{"compound": "tetragonal As1 Er1 Pd5", "space_group": "No. 123", "method": "linear response in r²SCAN", "λ_ep": 0.19}
{"compound": "rhombohedral Be3 N6 Ti4", "space_group": "No. 160", "method": "linear response in r²SCAN", "λ_ep": 0.58}
{"compound": "trigonal Li1 O3 Sc2", "space_group": "No. 164", "method": "linear response in PBEsol", "λ_ep": 1.01}
{"compound": "ZrNb2C3", "space_group": "C2/m", "method": "linear response in r²SCAN", "λ_ep": 0.72}
{"compound": "tetragonal B2 C1 Pm1 Pt2", "space_group": "No. 139", "method": "linear response in r²SCAN", "λ_ep": 0.46}
{"compound": "C49-titanium disilicide", "system": "spin-orbit: if heavy", "method": "linear response in r²SCAN", "λ_ep": 0.21}
{"compound": "tetragonal B4 Rh4 Y1", "space_group": "No. 86", "method": "linear response in r²SCAN", "λ_ep": 0.32, "experiment": "B4 Rh4 Y1 (P42/nmc): electron–phonon coupling constant = 0.69 (by McMillan's formula, from Tc and Debye temperature)"}
{"compound": "tetragonal Si4 Zr5", "space_group": "No. 92", "method": "linear response in r²SCAN", "λ_ep": 0.36}
{"compound": "orthorhombic ruthenium diboride", "method": "linear response in PBEsol", "λ_ep": 0.39, "experiment": "electron–phonon coupling constant = 0.37 (polycrystal, by McMillan's formula, McMillan formula)"}
{"compound": "cubic YB12 (yttrium dodecaboride)", "space_group": "No. 225", "method": "linear response in r²SCAN", "λ_ep": 0.28}
{"compound": "orthorhombic Mo3 Si3 Tc2", "space_group": "No. 69", "method": "linear response in r²SCAN", "λ_ep": 0.84}
{"compound": "tetragonal Nb4 O5 Ti1", "space_group": "No. 123", "system": "spin-orbit: if heavy", "method": "linear response in r²SCAN", "λ_ep": 0.44}
{"compound": "cubic Ba3 Nb4 O12", "space_group": "No. 229", "method": "linear response in r²SCAN", "λ_ep": 0.23}
{"compound": "trigonal B1 H3 Pd6", "space_group": "No. 157", "method": "linear response in r²SCAN", "λ_ep": 0.35}
{"compound": "tetragonal In1 O4 Zn3", "space_group": "No. 121", "system": "spin-orbit: if heavy", "method": "linear response in r²SCAN", "λ_ep": 0.47}
{"compound": "YC", "space_group": "C2/m", "method": "linear response in r²SCAN", "λ_ep": 0.57}
{"compound": "hexagonal Rh1 Sn1 Zr1", "space_group": "No. 190", "method": "linear response in r²SCAN", "λ_ep": 0.50}
{"compound": "cubic Nb1 Os1 Sn1", "space_group": "No. 216", "method": "linear response in r²SCAN", "λ_ep": 1.17}
{"compound": "monoclinic O5 Sc6", "space_group": "No. 12", "method": "linear response in r²SCAN", "λ_ep": 0.74}
{"compound": "trigonal N1 O5 Sc6", "space_group": "No. 164", "method": "linear response in PBEsol", "λ_ep": 0.67}
{"compound": "orthorhombic Ru1 Si1 V2", "space_group": "No. 28", "system": "spin-orbit: if heavy", "method": "linear response in r²SCAN", "λ_ep": 0.43}
{"compound": "rhombohedral Ba4 O3", "space_group": "No. 166", "method": "linear response in r²SCAN", "λ_ep": 0.37}
{"compound": "Li2Zr3N4", "space_group": "R-3m", "system": "spin-orbit: if heavy", "method": "linear response in r²SCAN", "λ_ep": 1.03}
{"compound": "tetragonal Al8 Ge1 Ni1", "space_group": "No. 123", "system": "spin-orbit: if heavy", "method": "linear response in r²SCAN", "λ_ep": 0.49}
{"compound": "Y2NiBe2Si", "space_group": "Pmm2", "system": "spin-orbit: if heavy", "method": "linear response in r²SCAN", "λ_ep": 0.45}
{"compound": "orthorhombic Al1 Mg1", "space_group": "No. 51", "system": "spin-orbit: if heavy", "method": "linear response in r²SCAN", "λ_ep": 0.42}
{"compound": "tetragonal P2 Sc1 Zr1", "space_group": "No. 123", "system": "spin-orbit: if heavy", "method": "linear response in r²SCAN", "λ_ep": 0.38}
{"compound": "trigonal V2C (divanadium carbide)", "space_group": "No. 164", "method": "linear response in r²SCAN", "λ_ep": 0.18}
{"compound": "ζ-Ti4N3", "method": "linear response in r²SCAN", "λ_ep": 0.50}
{"compound": "hexagonal Hf3 N6 Ta1 Ti2", "space_group": "No. 187", "method": "linear response in r²SCAN", "λ_ep": 0.83}
{"compound": "tetragonal N1 Nb1 Zr1", "space_group": "No. 123", "system": "spin-orbit: if heavy", "method": "linear response in r²SCAN", "λ_ep": 0.67}
{"compound": "rhombohedral B3 V1", "space_group": "No. 166", "method": "linear response in PBEsol", "λ_ep": 0.32}